Calculated properties

With DFT (PBEsol), we obtain for 4H-ZnSe (space group P63mc) a lowest zone-center optical phonon frequency (negative if imaginary) of 43.86 cm⁻¹.

Calculations on tetragonal germylene (space group P43212) (+2.25% shear strain between [100] and [001]) with vdW-DF-C09 yield a computed band gap of 1.00 eV.

Calculations on rhombohedral Nb5C2N3 (space group R-3m) (+2% biaxial strain in the (10-10) plane) with DFT (PBE) yield a mean atomic volume of 11.3 Å³ per atom.

With r2SCAN meta-GGA, we obtain for RbInClBr (space group P4mm) a hole effective mass (harmonic mean over directions) of 1.206 mₑ.

With DFT (PBE), we obtain for rhombohedral Hf2CN (space group R-3m) a mean atomic volume of 12.1 Å³ per atom.

Calculations on nickel with DFT (PBE) yield an elastic tensor component C11 of 273.5 GPa, an elastic tensor component C12 of 155.0 GPa and an elastic tensor component C44 of 130.0 GPa. As measured, it has a C11 of 246.5 GPa (single crystal, 293 K, adiabatic), a C12 of 152 GPa (single crystal, 298 K) and a C44 of 124.7 GPa (single crystal, 293 K, adiabatic).

Calculations on rhombohedral cadmium zirconate (space group R3c) (-3% uniaxial strain along [1-100]) with MACE-MPA-0 (machine-learned potential) yield an energy difference ΔE with respect to the unstrained lattice of 6.646 meV atom⁻¹ and a uniaxial stress (tension positive) of -5.208 GPa.

With HSE06 hybrid DFT, we obtain for delafossite YCuO2 (space group R-3m) a computed band gap of 3.99 eV. As measured, YCuO2 (phase not stated) has an optical gap of 3.5 eV.

With rigid-ion Morse (force field), we obtain for orthorhombic SnSi3O8 (space group Pmmm) (-2% biaxial strain in the (001) plane) a mean atomic volume of 8.9 Å³ per atom.

With rev-vdW-DF2, we obtain for Ge2SiN4 (space group R3m) (remark: doubtful: it includes the strain energy of another functional's geometry) a ΔHf of -0.39 eV/atom.

Calculations on monoclinic V2SeTe (space group C2/m) with DFT (PBEsol) yield a mean atomic volume of 18.0 Å³ per atom.

Calculations on La2Rh2Li (space group P4/mbm) with RPBE yield a ΔHf of -0.52 eV/atom.

With revTPSS, we obtain for cubic Rb2CrF6 (space group Fm-3m) (remark: doubtful: the average over energy may be far from the value at the Fermi level itself, and can even change the other way) a DOS within ~0.2 eV of EF of 0.839 states/eV per atom.

Calculations on ZnRh2O4 (space group Fd-3m) (-1% biaxial strain in the (001) plane) with DFT (PBE) yield a mean atomic volume of 11.3 Å³ per atom. When unstrained ZnRh2O4 (Fd-3m) is measured, the volume is 11.12 Å³/atom (diffraction).

With MACE-MPA-0 (machine-learned potential), we obtain for AlN (space group Fm-3m) a VRH shear modulus G of 222.4 GPa, a Hill Young's modulus EH of 514.1 GPa, an elastic tensor component C11 of 445.2 GPa, an elastic tensor component C12 of 150.5 GPa and an elastic tensor component C44 of 293.2 GPa. As measured, AlN (P63mc) has a shear modulus of 137 GPa (ceramic, 298 K) and a Young's modulus of 300 GPa (technical ceramic, density 3.0 g/cm3).

With AM05, we obtain for Ru2FeSn (space group Fm-3m) a Debye characteristic temperature from elastic data of 408.5 K.

With MACE-MPA-0 (machine-learned potential), we obtain for rhombohedral Sc2InGaO6 (space group R3) a mean atomic volume of 11.8 Å³ per atom.

With DFT (PBE), we obtain for hexagonal Ti7Nb2 (space group P-6m2) (-1.6% uniaxial strain along [0001]) an average lateral strain of 0.386 %.

With PBE+D4, we obtain for orthorhombic BaInO2I (space group Cmcm) a lowest zone-center optical phonon frequency (negative if imaginary) of 53.02 cm⁻¹.

With r2SCAN meta-GGA, we obtain for Ni4SiGe3 (space group Pm) (+3% biaxial strain in the (010) plane) a DOS within ~0.2 eV of EF of 0.334 states/eV per atom.

With LAK, we obtain for tetragonal FePt2Ni (space group P4/mmm) a DOS within ~0.2 eV of EF of 0.508 states/eV per atom, an average Fermi velocity of 4.479 10⁵ m/s, a spin polarization ratio near the Fermi energy of -45.02 % and a maximum spin magnetic moment on a single atom of 3.529 Bohr magnetons.

With PET-OMAD-S (machine-learned potential), we obtain for beta-tin-type indium antimonide (-0.5% biaxial strain in the (001) plane) a mean atomic volume of 26.5 Å³ per atom. In the lab, unstrained InSb (F-43m) shows a volume of 33.98 Å³/atom (diffraction).

With PBE+D3, we obtain for monoclinic Sn2S3Se (space group Pm) (+3% biaxial strain in the (100) plane, other dimensions held) a hole effective mass (harmonic mean over directions) of 0.587 mₑ.

With DFT (PBE), we obtain for tetragonal LaAgAl3 (space group I4mm) a mean atomic volume of 21.3 Å³ per atom.